DFT results

MnCoF₆ (manganese cobalt fluoride) (R-3, rhombohedral) was studied in hybrid DFT (HSE06), where its computed VBM–CBM gap equals 2.23 eV.
BeRb₄AsP (R3m, rhombohedral) (keeping the Cs₄BeAsP lattice) was studied in hybrid DFT (HSE06), where its computed VBM–CBM gap equals 1.12 eV.
Within hybrid DFT (HSE06), ordered Ga₀.₆Al₀.₄As (I-4m2, tetragonal) ((001) in-plane biaxial strain of -2%) (remark: doubtful: the k-mesh, or the interpolation on it, may be too coarse) is found to have a computed VBM–CBM gap of 1.91 eV. In the lab, Ga0.6Al0.4As (alloy, F-43m) shows a band gap of 1.92 eV (film, 296 K, band-edge photoluminescence peak energy, composition by AES).
Within DFT (r2SCAN), ordered SnS₀.₂₅Se₀.₅Te₀.₂₅ (P4mm, tetragonal) is found to have a computed VBM–CBM gap of 0.00 eV.
Within TPSS, Pd₂AuSn intermetallic (Pmmm, orthorhombic) is found to have a computed VBM–CBM gap of 0.00 eV.
Na2SrBe2F8 (R-3m) (+3.6% shear strain between [11-20] and [1-100]) was studied in r2SCAN+rVV10, where its computed VBM–CBM gap equals 7.97 eV.
Within DFT-PBEsol, ScSiGeTaO8 (I-4m2) is found to have a computed VBM–CBM gap of 3.81 eV.
Within hybrid DFT (HSE06), ordered Ba₀.₂₅Sr₀.₂₅Ca₀.₅S₂ (P422, tetragonal) is found to have a computed VBM–CBM gap of 2.33 eV.
Within BEEF-vdW, Hf8Ru3Zn (P4/mmm) is found to have a computed VBM–CBM gap of 0.00 eV.
VSCl (C2/m, monoclinic) (-1.6% [010] uniaxial strain) was studied in PBEsol+DMFT, where its computed VBM–CBM gap equals 0.00 eV.
Within DFT-PBEsol, VFeCoNi intermetallic (Pmmm, orthorhombic) (at a pressure of 3 GPa) (remark: doubtful) is found to have a computed VBM–CBM gap of 0.00 eV.
Within N12-SX, C18H10Cl2N2O4 (P21/c) (at 1.5 GPa) is found to have a computed VBM–CBM gap of 0.00 eV.
Within DFT (LDA), Mo₂Ga₂C (molybdenum gallium carbide) (P6₃/mmc, hexagonal) is found to have a computed VBM–CBM gap of 0.00 eV. In experiments on it, the band gap is 0 eV (metallic, no gap).
Mn₂CoInN (manganese cobalt indium nitride) (P4/mmm, tetragonal) ((001) in-plane biaxial strain of +2%) was studied in PBEsol+DMFT, where its computed VBM–CBM gap equals 0.00 eV.
Within OFR2, ordered Ni₃Si₀.₅Ge₀.₅ (P4/mmm, tetragonal) (+2% [100] uniaxial strain, lateral dimensions fixed) is found to have a computed VBM–CBM gap of 0.00 eV.
Ti₆Ge₂Si (P-62m, hexagonal) was studied in HISS+SOC, where its computed VBM–CBM gap equals 0.00 eV.